Calculated properties

[DFT (PBEsol)] PNSe (P32): volume per atom = 18 A^3/atom
[PET-OMAD-S (machine-learned potential)] half-Heusler SnAuSc (F-43m), at a pressure of 6 GPa: κl,avg (300 K) = 13.22 W m-1 K-1, mean phonon thermal conductivity κph at 300 K, excluding phonon-isotope scattering = 13.36 W m-1 K-1; vs expt.: SnAuSc (F-43m) at ambient pressure: thermal conductivity 11 W/(m K) (polycrystal, 295 K, less the electrons' part, flash diffusivity with Dulong-Petit heat capacity)
[HSE06 hybrid DFT] Sr6SnO8 (Fm-3m): calculated minimum vertical band gap = 4.045 eV
[DFT (PBEsol)] SnCdGeO5 (C2/c) (remark: without LO-TO splitting): highest-frequency Γ mode without LO–TO splitting = 804 1/cm
[MACE-MPA-0 (machine-learned potential)] Pd2Ni3Co (P3m1): VRH shear modulus G = 72.70 GPa, polycrystalline Young's modulus (Hill) = 192.8 GPa, c11 = 311.8 GPa, c12 = 142.6 GPa, c13 = 112.6 GPa, c33 = 304.6 GPa
[r2SCAN meta-GGA] Pt2Mo2Ti3Hf (I4mm), biaxially strained by +2.4% in the (110) plane, cell otherwise fixed: average DOS within approximately ±0.2 eV of the Fermi level = 0.639 states/eV per atom, strain-induced change in total energy = 23.13 meV per atom, mean in-plane stress σ∥ (positive = tensile) = 9.055 GPa
[AM05] WMoSn (I4/mmm), at 1.5 GPa: average DOS within approximately ±0.2 eV of the Fermi level = 0.323 states/eV per atom
[r2SCAN meta-GGA] AlGaB2N4 (Amm2), biaxial ε∥ = -0.75%, (001) plane: strain-induced change in total energy = 1.619 meV per atom, mean in-plane stress σ∥ (positive = tensile) = -3.827 GPa
[PBEsol+DMFT] NiIr2 (P-3m1): max. long-lived d moment (PM state) = 0.162 Bohr magnetons, maximum short-time (τ = 0) d-shell moment = 1.050 Bohr magnetons, ratio of the quasiparticle effective mass to the band mass = 1.289
[evGW0@r2SCAN] MoV2O8 (Cmm2), uniaxially strained by -0.75% along [010]: calculated minimum vertical band gap = 2.971 eV
[HSE06 hybrid DFT] pyrochlore V2Lu2O7: largest atomic spin magnetic moment = 0.880 Bohr magnetons; vs expt.: ordered moment 0.95 μB (powder, for V, 5 K, SQUID saturation moment per V)
[HSE06 hybrid DFT] ThZnN2 (Pmmn): E_form = -0.9 eV per atom
[HSE12] Ga2InAs2Sb (Cm): calculated Eg = 0.8 eV
[SCAN+rVV10] Hf4N (Cmmm): average DOS within approximately ±0.2 eV of the Fermi level = 0.434 states/eV per atom
[PET-OMat-S+D3(BJ) (machine-learned potential)] AlIn3P3As (Cm): volume per atom = 25 A^3/atom
[r2SCAN meta-GGA] high-temperature tetragonal NbPO5, at the lattice parameters of NbAsO5: mean nearest-neighbour distance = 1.602 Å, avg. NN distance at the P site (4 neighbors) = 1.539 Å
[DFT (PBEsol)] LiCl2 (P-1): lowest ω_opt(Γ) (< 0 if imaginary) = 51.89 1/cm, direction-averaged optical dielectric constant = 3.266, zero-frequency electronic refractive index (directional average) = 1.807
[MACE-MPA-0+D3(BJ) (machine-learned potential)] Cs4H4TeS3 (Cm): E_form = -0.7 eV per atom
[HSE06 hybrid DFT] Li4CaSb2 (R-3m): calculated Eg = 1.2 eV
[BEEF-vdW] HfSe2Br2 (C2/m): hole effective mass (harmonic mean over directions) = 2.507 m_0
[PET-MAD-S 1.6+D3(BJ) (machine-learned potential)] Sc2LaF3At6 (Cm): volume per atom = 28 A^3/atom
[OFR2] LaPt2ZnSi2 (P-3m1) (remark: doubtful: it includes the strain energy of another functional's geometry): E_form = -0.8 eV per atom
[PBEsol+D3(BJ)] IO2F (Cc), biaxial ε∥ = +1%, (010) plane (remark: doubtful: this method may have relaxed the cell to another structure than the given one): lowest ω_opt(Γ) (< 0 if imaginary) = 85.79 1/cm
[Stillinger-Weber (force field)] Cd2Hg2SeS3 (C2) (remark: without LO-TO splitting): highest-frequency Γ mode without LO–TO splitting = 361 1/cm
[r2SCAN meta-GGA] TiNbAl6 (C2/m): E_form = -0.5 eV per atom
[rMS-RPBEl] BaFeZnF6 (P312): net magnetization = 0.4 μB/atom
[DFT (PBEsol)] MoS3 (Imma), -2% biaxial strain in the (001) plane: lowest ω_opt(Γ) (< 0 if imaginary) = -180.9 1/cm
[LAK] ZrHfSi4C6 (Cm) (remark: doubtful: it includes the strain energy of another functional's geometry): mixing energy relative to HfSi2C3 and ZrSi2C3 in the Imm2 structure = 0.558 meV per atom
[r2SCAN+D3(BJ)] Al2TeSeAt2 (P-1): Γ-point frequency of the computational cell's topmost phonon branch = 401.7 1/cm, mixing energy relative to AlSeAt and AlTeAt in the C2/m structure = 3.457 meV per atom
[r2SCAN meta-GGA] Pt3AlMo4 (Amm2): mass per unit volume = 13.64 g/cm3, mean nearest-neighbour distance = 2.675 Å, length of lattice vector a = 2.733 Å, lattice parameter b = 8.971 Å, c = 9.892 Å, avg. NN distance at the Al site (12 neighbors) = 2.785 Å
[GW (G0W0@r2SCAN)] AlReGe (P4/nmm): calculated Eg = 0.3 eV
[HSE06 hybrid DFT] LaNaO2 (R-3m): calculated minimum vertical band gap = 3.454 eV